Computed values

| compound | space group | system | theory | remark | result | experimental value |
|---|---|---|---|---|---|---|
| wurtzite AlN | P63mc | +2% biaxial strain in the (0001) plane | revPBE | - | conduction-band effective mass 0.29 m_0 | - |
| AlB2-type vanadium diboride | - | - | GGA-PBEsol | - | atomic volume 7.7 Å^3/atom | volume = 7.82 Å³/atom (diffraction) |
| cesium hexafluoroantimonate | R-3, no. 148 | keeping the CsBrF6 lattice | revPBE | - | conduction-band effective mass 0.94 m_0 | - |
| Sc2GaN3 | I4/mmm, no. 139 | - | GGA-PBEsol | - | elastic tensor component C33 368.0 GPa; elastic tensor component C44 156.2 GPa; Poisson's ratio (Voigt–Reuss–Hill average) 0.219; longitudinal wave speed cL in a polycrystal 8.792 km s⁻¹; transverse acoustic velocity vT in polycrystalline form 5.274 km s⁻¹; Debye temperature derived from elastic moduli 789.2 K | - |
| lithium zirconium nitride | P-3m1, no. 164 | - | LAK | - | calculated bandgap 2.32 eV | - |
| aluminum arsenide | - | under biaxial strain of -1% in the (111) plane | GW (G0W0@PBEsol) | - | calculated bandgap 1.91 eV | unstrained AlAs (cubic, F-43m): band gap = 2.16 eV (indirect) |
| MgAgAs-type YAuPb | - | - | GGA-PBEsol | - | DOS near EF (about ±0.2 eV) 0.081 states/eV per atom; Voigt–Reuss–Hill shear modulus 38.05 GPa; polycrystalline Young's modulus (Hill) 98.80 GPa; elastic tensor component C11 125.6 GPa; elastic tensor component C12 59.66 GPa; elastic tensor component C44 41.88 GPa | - |
| Sr4H4BrCl3 | I4mm, no. 107 | - | GGA-PBEsol | - | calculated density 3.859 g cm⁻³; average nearest-neighbor distance 2.665 Å; unit cell dimension a 5.786 Å; lattice constant c 13.90 Å; mean bond length at the Cl site for 9-fold coordination 3.119 Å; mean bond length at the Br site for 9-fold coordination 3.150 Å | - |
| α-sodium cobalt oxide | - | - | GGA-PBEsol | - | conduction-band effective mass 1.08 m_0 | - |
| CdMgSSe | P3m1, no. 156 | - | GLLB-SC | - | directional harmonic mean hole mass ⟨1/mh*⟩⁻¹ 0.564 m_0 | - |
| WHfSi | I4mm, no. 107 | - | rSCAN | - | atomic volume 16.7 Å^3/atom | - |
| alpha-Ta2C | P-3m1 | +1% uniaxial strain along [0001] | GGA-PBEsol | - | ρ(300 K) 15.3 micro-ohm cm | unstrained Ta2C (P-3m1): resistivity = 49 μΩ cm (293 K) |
| Ta2WCN2 | P3m1, no. 156 | - | r²SCAN | - | elastic tensor component C33 882.4 GPa; elastic tensor component C44 259.4 GPa; Poisson's ratio (Voigt–Reuss–Hill average) 0.215; longitudinal wave speed cL in a polycrystal 6.863 km s⁻¹; transverse acoustic velocity vT in polycrystalline form 4.135 km s⁻¹; Debye temperature derived from elastic moduli 618.0 K | - |
| calcium cyanamide | R-3m, no. 166 | - | r²SCAN | - | conduction-band effective mass 0.60 m_0 | - |
| magnesium silicon nitride | R-3m, no. 166 | - | GGA-PBEsol | - | frequency of the lowest Γ-point optical mode (negative values denote imaginary frequencies) 283.6 1/cm; direction-averaged lattice contribution to the thermal conductivity at 300 K 40.59 W/(m·K); κL perpendicular to c at 300 K 43.57 W/(m·K); κL,c(300 K) 34.62 W/(m·K); Tr(κL)/3 at 300 K with zero isotopic mass variance 43.52 W/(m·K) | MgSiN2 (Pna21): thermal conductivity = 23 W/(m K) (ceramic, 300 K) |
| MgAl2O4 spinel | Fd-3m | - | AM05 | doubtful: it includes the strain energy of another functional's geometry | formation enthalpy -2.97 eV/atom | formation enthalpy = -2300.3 kJ/mol (spinel, 298 K, internally consistent dataset, optimised value) |
| CoOsAl2 | P4/mmm, no. 123 | - | PET-OMAD-S (machine-learned potential) | - | Voigt–Reuss–Hill shear modulus 118.9 GPa; polycrystalline Young's modulus (Hill) 299.8 GPa; max. Γ phonon freq. (computed cell) 423.3 1/cm; mixing energy relative to OsAl and CoAl in the Pm-3m structure 5.116 meV/atom; Poisson's ratio (Voigt–Reuss–Hill average) 0.261; longitudinal wave speed cL in a polycrystal 6.035 km s⁻¹ | - |
| cadmium telluride | P63/mmc, no. 194 | - | GGA-PBEsol | - | DOS near EF (about ±0.2 eV) 0.215 states/eV per atom; Fermi velocity averaged over the Fermi surface 5.052 10⁵ m/s; energy relative to wurtzite 140.5 meV/atom | - |
| Cs4I3Cl | Im-3m, no. 229 | - | DFT-LDA | - | transverse acoustic velocity vT in polycrystalline form 1.466 km s⁻¹; Debye temperature derived from elastic moduli 141.4 K | - |
| VFeBi | F-43m, no. 216 | - | PET-OMat-S (machine-learned potential) | - | frequency of the lowest Γ-point optical mode (negative values denote imaginary frequencies) 180.7 1/cm | - |
| Ta2RuAg | I4/mmm | - | PET-OMAD-S (machine-learned potential) | - | frequency of the lowest Γ-point optical mode (negative values denote imaginary frequencies) 115.3 1/cm | - |
| L12 LaPd3 | Pm-3m | - | GGA-PBEsol | - | DOS near EF (about ±0.4 eV) 0.322 states/eV per atom; Voigt–Reuss–Hill shear modulus 53.64 GPa; polycrystalline Young's modulus (Hill) 141.7 GPa; elastic tensor component C11 193.7 GPa; elastic tensor component C12 100.5 GPa; elastic tensor component C44 58.95 GPa | - |
| rhodium | - | external pressure of 20 GPa | DFT-LDA | - | DOS near EF (about ±0.2 eV) 1.106 states/eV per atom; Fermi velocity averaged over the Fermi surface 6.921 10⁵ m/s; Voigt–Reuss–Hill shear modulus 220.2 GPa; polycrystalline Young's modulus (Hill) 562.0 GPa; elastic tensor component C11 633.0 GPa; elastic tensor component C12 311.6 GPa | Rh (Fm-3m) at ambient pressure: shear modulus = 154.2 GPa, Young's modulus = 370 GPa, C11 = 412.6 GPa (single crystal, 300 K), C12 = 193.5 GPa (single crystal, 300 K) |
| FeSi-type PtAl | - | - | PW91 | - | DOS near EF (about ±0.2 eV) 0.183 states/eV per atom | - |
| Na2O | Fm-3m | -3% uniaxial strain along [001], other dimensions held | GGA-PBEsol | - | ΔE vs. the undeformed cell 4.445 meV/atom; uniaxial stress σ (positive in tension) -3.356 GPa | - |
| t-zirconia | - | uniaxial strain ε = +1% along [110] | GGA-PBEsol | - | atomic volume 11.2 Å^3/atom | unstrained ZrO2 (P42/nmc): volume = 11.13 Å³/atom (diffraction) |
| hexagonal sodium antimonide | P63/mmc, no. 194 | +2% biaxial strain in (0001), no Poisson relaxation | PBE+D3(BJ) | - | directional harmonic mean hole mass ⟨1/mh*⟩⁻¹ 0.179 m_0 | - |
| palladium sulfide | P63/mmc, no. 194 | keeping the NiS lattice | GGA-PBEsol | without LO-TO splitting | ω_max(Γ) 360 1/cm | unstrained PdS (tetragonal PdS, P42/m): highest zone-centre phonon = 400.1 cm⁻¹ (ceramic, 10 K, Raman scattering) |
| Cd3ZnS4 | P-4m2, no. 115 | - | GGA-PBEsol | without LO-TO splitting | ω_max(Γ) 303 1/cm | - |
| lanthanum scandate | P-6m2, no. 187 | - | DFT-LDA | - | atomic volume 17.8 Å^3/atom | LaScO3 (Pnma): volume = 13.31 Å³/atom (diffraction) |
| Ta3WC2 | P3m1, no. 156 | - | PET-MAD-S 1.6 (machine-learned potential) | - | Voigt–Reuss–Hill shear modulus 126.3 GPa; polycrystalline Young's modulus (Hill) 327.1 GPa; elastic tensor component C11 447.3 GPa; elastic tensor component C12 158.0 GPa; elastic tensor component C13 177.9 GPa; elastic tensor component C33 474.1 GPa | - |
| Hf2TiCN2 | P-3m1, no. 164 | - | PET-OMat-S (machine-learned potential) | without LO-TO splitting | ω_max(Γ) 619 1/cm | - |